DFT results

* 3R-MoSSe: GW (G0W0 from PBE) theoretical bandgap 1.0 eV [experimental value: MoSSe (P3m1): band gap 1.96 eV (film, 1 layer, 13 K, scanning tunnelling spectroscopy)]
* SnRbBr3 (space group Pm-3m, no. 221), ε_biax = -1% in the (111) plane: PBE+D3(BJ)+SOC theoretical bandgap 0.2 eV
* Pt2GeSi (space group Pmn21), +0.5% biaxial strain in the (010) plane: PBEsol electronic density of states near the Fermi level (within about 0.2 eV) 0.236 states/eV per atom, total energy per atom referenced to zero strain 0.592 meV atom⁻¹, mean in-plane stress σ∥ (positive = tensile) 1.199 GPa
* ReMoTe4 (space group P-6m2, no. 187): PBE+D3(BJ) electronic density of states near the Fermi level (within about 0.2 eV) 0.560 states/eV per atom, spin polarization near the Fermi level 25.84 %, largest local spin magnetic moment μ_spin 0.512 Bohr magnetons
* ordered Cs0.5Na0.5Cd4Sb3 (space group Pmmm, no. 47): PBE average volume per atom 32 Å^3/atom
* VBaSe3 (space group P63/mmc, no. 194), ferromagnetic order: LDA electronic density of states near the Fermi level (within about 0.2 eV) 0.841 states/eV per atom, spin polarization near the Fermi level 68.35 %, largest local spin magnetic moment μ_spin 0.846 Bohr magnetons
* corundum-type Ga2O3: MACE-MPA-0 (machine-learned potential) average volume per atom 10 Å^3/atom [experimental value: Ga2O3 (C2/m): volume 10.44 Å³/atom (273 K, diffraction)]
* B1 LiCl, +3% (111) biaxial strain, out-of-plane dimension fixed: LDA softest optical mode frequency at q = 0 (negative if unstable) 187.2 cm⁻¹, ⟨ε∞⟩ 3.104, n_avg (long-wavelength limit, mean over directions) 1.762, birefringence (ne − no) -0.003 [experimental value: unstrained LiCl (Fm-3m): refractive index 1.662 (at 589.3 nm, immersion method); unstrained LiCl (NaCl type, Fm-3m): electronic permittivity 2.7 (infrared reflectivity oscillator fit)]
* ordered Ba0.75Ca0.25MnO3 (space group R32, no. 155): r2SCAN largest local spin magnetic moment μ_spin 3.000 Bohr magnetons
* Pb2GeS2Se (space group P3m1, no. 156): PBE conduction-band effective mass 0.20 m0
* L12 Fe3Ge: PBE (remark: doubtful) total magnetic moment per atom 1.7 Bohr magnetons per atom [experimental value: saturation moment per atom 1.65 μB (cubic L1_2 (ε1), 0 K)]
* ordered PdGe0.5Si0.5 (space group P21/m, no. 11), ε_biax = +2.25% in the (010) plane: PBEsol lattice constant a 5.762 angstrom, unit-cell parameter b 3.363 angstrom, length of lattice vector c 6.311 angstrom, theoretical density 8.514 g/cm³, avg. NN distance rNN 2.465 angstrom, shortest Ge nearest-neighbour distance 2.519 angstrom